DFT results

Crystal  Symmetry  System  Method  Remark  Result  expt.
orthorhombic SrPdNiGa₅  Imm2  -  PET-OMat-S (machine-learned potential)  -  shear modulus (Hill average) 30.86 GPa; Young's modulus (Hill average) 80.63 GPa; Poisson's ratio (Hill average) 0.306; longitudinal speed of sound in a polycrystal 4.058 km/s; transverse speed of sound in a polycrystal 2.144 km/s; elastic Debye temperature 269.4 K  -
rhombohedral Pt₃Cu₂  R3̄m  -  PET-OMAD-S (machine-learned potential)  -  shear modulus (Hill average) 68.24 GPa; Young's modulus (Hill average) 185.5 GPa; elastic constant C11 373.7 GPa; elastic constant C12 171.3 GPa; elastic constant C13 144.4 GPa; elastic constant C33 317.2 GPa  -
rhombohedral W₂Mn₃Co  R3̄m  -  SevenNet-0 (machine-learned potential)  -  shear modulus (Hill average) 48.93 GPa; Young's modulus (Hill average) 138.4 GPa; elastic constant C11 349.5 GPa; elastic constant C12 242.0 GPa; elastic constant C13 225.2 GPa; elastic constant C33 338.2 GPa  -
TaW2Mo3Co7  R3m  -  PET-OMat-S (machine-learned potential)  -  shear modulus (Hill average) 108.5 GPa; Young's modulus (Hill average) 281.3 GPa; elastic constant C11 399.6 GPa; elastic constant C12 168.8 GPa; elastic constant C13 131.7 GPa; elastic constant C33 409.7 GPa  -
orthorhombic Mn₄Fe₂GaSn  Pmmm  -  PET-OMat-S (machine-learned potential)  -  shear modulus (Hill average) 50.34 GPa; Young's modulus (Hill average) 125.2 GPa; Poisson's ratio (Hill average) 0.243; longitudinal speed of sound in a polycrystal 4.228 km/s; transverse speed of sound in a polycrystal 2.463 km/s; elastic Debye temperature 345.9 K  -
triclinic C₄H₅PO₄S  P1̄  -  r2SCAN+rVV10  -  shear modulus (Hill average) 5.94 GPa; Young's modulus (Hill average) 14.92 GPa; Poisson's ratio (Hill average) 0.255  -
rhombohedral MgTi₂C  R3̄m  -  SevenNet-0 (machine-learned potential)  -  shear modulus (Hill average) 36.83 GPa; Young's modulus (Hill average) 96.19 GPa; elastic constant C11 179.3 GPa; elastic constant C12 60.89 GPa; elastic constant C13 47.82 GPa; elastic constant C33 103.1 GPa  -
trigonal Zr₂SnSe₆  P3̄1m  -  PET-OMat-S+D3(BJ) (machine-learned potential)  -  shear modulus (Hill average) 21.26 GPa; Young's modulus (Hill average) 53.59 GPa; elastic constant C11 93.01 GPa; elastic constant C12 33.70 GPa; elastic constant C13 15.16 GPa; elastic constant C33 47.35 GPa  -
trigonal Mg₄PbSiO₈  P3m1  -  MACE-MPA-0+D3(BJ) (machine-learned potential)  -  shear modulus (Hill average) 34.52 GPa; Young's modulus (Hill average) 92.97 GPa; elastic constant C11 134.9 GPa; elastic constant C12 76.35 GPa; elastic constant C13 59.26 GPa; elastic constant C33 282.7 GPa  -
trigonal Ag₈Cu  P3̄m1  -  EAM (force field)  -  shear modulus (Hill average) 32.01 GPa; Young's modulus (Hill average) 87.39 GPa; elastic constant C11 164.8 GPa; elastic constant C12 86.29 GPa; elastic constant C13 74.57 GPa; elastic constant C33 169.1 GPa  -
tetragonal In₈As₇Sb  P4̄m2  -  PET-OMAD-S (machine-learned potential)  -  shear modulus (Hill average) 24.50 GPa; Young's modulus (Hill average) 63.31 GPa; elastic constant C11 88.66 GPa; elastic constant C12 23.12 GPa; elastic constant C13 40.22 GPa; elastic constant C33 71.77 GPa  -
cubic NaUO₃ (sodium uranate(V))  Pm3̄m  -  GGA-PBEsol  -  shear modulus (Hill average) 61.85 GPa; Young's modulus (Hill average) 162.1 GPa; elastic constant C11 300.0 GPa; elastic constant C12 63.66 GPa; elastic constant C44 38.87 GPa; largest spin moment on one atom 0.826 μB  NaUO3 (Pnma): ordered moment = 0.2 μB (for U, roughly, at a low temperature, by neutron diffraction, on a powder)
trigonal NiCuAl₄  P3m1  -  EAM (force field)  doubtful: it relaxed to a cell whose proportions differ from the given one's by over 8%  shear modulus (Hill average) 32.67 GPa; Young's modulus (Hill average) 87.03 GPa; elastic constant C11 144.3 GPa; elastic constant C12 69.19 GPa; elastic constant C13 58.35 GPa; elastic constant C33 122.0 GPa  -
ZnGaSnBi3  Imm2  -  PET-OMAD-S (machine-learned potential)  -  shear modulus (Hill average) 13.78 GPa; Young's modulus (Hill average) 37.02 GPa; Poisson's ratio (Hill average) 0.343; longitudinal speed of sound in a polycrystal 2.808 km/s; transverse speed of sound in a polycrystal 1.372 km/s; elastic Debye temperature 142.6 K  -
hexagonal MnAl₆Si₂  P6̄2m  -  MACE-MPA-0 (machine-learned potential)  -  shear modulus (Hill average) 26.75 GPa; Young's modulus (Hill average) 72.73 GPa; elastic constant C11 128.7 GPa; elastic constant C12 69.82 GPa; elastic constant C13 75.67 GPa; elastic constant C33 90.02 GPa  -
hexagonal LiZnGe  P6₃/mmc  -  PET-OMAD-S (machine-learned potential)  -  shear modulus (Hill average) 21.24 GPa; Young's modulus (Hill average) 56.83 GPa; elastic constant C11 123.8 GPa; elastic constant C12 55.24 GPa; elastic constant C13 32.94 GPa; elastic constant C33 68.55 GPa  -
double perovskite cesium sodium scandium chloride  -  -  GGA-PBEsol  -  shear modulus (Hill average) 12.71 GPa; Young's modulus (Hill average) 32.05 GPa; elastic constant C11 44.28 GPa; elastic constant C12 11.44 GPa; elastic constant C44 10.69 GPa  -
orthorhombic Ti₅TaCo₆  Cmmm  -  PET-OMat-S (machine-learned potential)  -  shear modulus (Hill average) 60.28 GPa; Young's modulus (Hill average) 160.7 GPa; Poisson's ratio (Hill average) 0.333; longitudinal speed of sound in a polycrystal 5.518 km/s; transverse speed of sound in a polycrystal 2.759 km/s; elastic Debye temperature 386.8 K  -
RaO  P63mc  -  GAM  -  shear modulus (Hill average) 10.07 GPa; Young's modulus (Hill average) 27.96 GPa; energy relative to the rocksalt structure -12.55 meV/atom; Poisson's ratio (Hill average) 0.388; longitudinal speed of sound in a polycrystal 2.869 km/s  -
orthorhombic InAl₄N₅  Imm2  -  r²SCAN  -  shear modulus (Hill average) 112.6 GPa; Young's modulus (Hill average) 283.3 GPa; Poisson's ratio (Hill average) 0.258; Vickers hardness (empirical estimate) 17.01 GPa; longitudinal speed of sound in a polycrystal 8.952 km/s  -
trigonal Ti₆In₂O  P3̄m1  initial space group P3̄m1  MACE-MPA-0 (machine-learned potential)  -  shear modulus (Hill average) 57.45 GPa; Young's modulus (Hill average) 149.3 GPa; elastic constant C11 191.5 GPa; elastic constant C12 91.76 GPa; elastic constant C13 78.74 GPa; elastic constant C33 237.3 GPa  -
cubic Pu₄BiN₃  Pm3̄m  -  PET-OMat-S (machine-learned potential)  -  shear modulus (Hill average) 54.87 GPa; Young's modulus (Hill average) 136.9 GPa; elastic constant C11 218.9 GPa; elastic constant C12 25.95 GPa; elastic constant C44 36.90 GPa; Poisson's ratio (Hill average) 0.247  -
trigonal In₅AlP₄Sb₂  P3m1  with the lattice vectors of In₅AlAs₄Sb₂  GGA-PBEsol  -  shear modulus (Hill average) 26.35 GPa; Young's modulus (Hill average) 65.18 GPa; elastic constant C11 78.65 GPa; elastic constant C12 23.58 GPa; elastic constant C13 18.84 GPa; elastic constant C33 91.92 GPa  -
cubic LiHfRhGe  F4̄3m  -  PET-OMAD-S (machine-learned potential)  -  shear modulus (Hill average) 56.06 GPa; Young's modulus (Hill average) 148.9 GPa; elastic constant C11 182.0 GPa; elastic constant C12 125.0 GPa; elastic constant C44 87.94 GPa; Poisson's ratio (Hill average) 0.328  -
trigonal In₂PAs  P3m1  -  GFN1-xTB (tight binding)  -  shear modulus (Hill average) 19.56 GPa; Young's modulus (Hill average) 52.99 GPa; elastic constant C11 88.33 GPa; elastic constant C12 48.90 GPa; elastic constant C13 40.55 GPa; elastic constant C33 109.3 GPa  -
monoclinic Cd₃Hg₂ZnTe₆  Cm  -  PET-MAD-S 1.6 (machine-learned potential)  -  shear modulus (Hill average) 13.94 GPa; Young's modulus (Hill average) 37.45 GPa; Poisson's ratio (Hill average) 0.343; longitudinal speed of sound in a polycrystal 3.027 km/s; transverse speed of sound in a polycrystal 1.479 km/s; elastic Debye temperature 152.6 K  -
tetragonal Pt₅SnSb  P4/mmm  -  SevenNet-l3i5 (machine-learned potential)  -  shear modulus (Hill average) 35.73 GPa; Young's modulus (Hill average) 100.3 GPa; elastic constant C11 219.4 GPa; elastic constant C12 155.3 GPa; elastic constant C13 151.9 GPa; elastic constant C33 199.1 GPa  -
Cs5CoSeO2  P4/mmm  -  MACE-MPA-0 (machine-learned potential)  -  shear modulus (Hill average) 8.32 GPa; Young's modulus (Hill average) 21.60 GPa; elastic constant C11 32.90 GPa; elastic constant C12 10.06 GPa; elastic constant C13 9.25 GPa; elastic constant C33 37.86 GPa  -
rhombohedral BaSnO₃ (barium stannate)  R3̄  -  r²SCAN  -  shear modulus (Hill average) 39.99 GPa; Young's modulus (Hill average) 106.4 GPa; elastic constant C11 198.2 GPa; elastic constant C12 106.7 GPa; elastic constant C13 61.44 GPa  BaSnO3 (Pm-3m): shear modulus = 99.9 GPa (polycrystal, 95% dense, ultrasonic pulse-echo); BaSnO3 (cubic, Pm-3m): Young's modulus = 244 GPa (ceramic, 298 K, about 95% dense)
Sr4OSe3  P4/mmm  -  SevenNet-0 (machine-learned potential)  -  shear modulus (Hill average) 25.64 GPa; Young's modulus (Hill average) 64.46 GPa; elastic constant C11 76.59 GPa; elastic constant C12 35.42 GPa; elastic constant C13 20.57 GPa; elastic constant C33 91.36 GPa  -
MnP-type palladium monosilicide  -  pressurized to 3 GPa  PET-MAD-S 1.6 (machine-learned potential)  -  shear modulus (Hill average) 66.43 GPa; Young's modulus (Hill average) 175.2 GPa; Poisson's ratio (Hill average) 0.319; longitudinal speed of sound in a polycrystal 5.679 km/s; transverse speed of sound in a polycrystal 2.930 km/s; elastic Debye temperature 401.2 K  -
KNaAl2Ge2  P4mm  -  PET-OMAD-S (machine-learned potential)  -  shear modulus (Hill average) 15.82 GPa; Young's modulus (Hill average) 38.81 GPa; elastic constant C11 66.89 GPa; elastic constant C12 20.33 GPa; elastic constant C13 13.30 GPa; elastic constant C33 21.35 GPa  -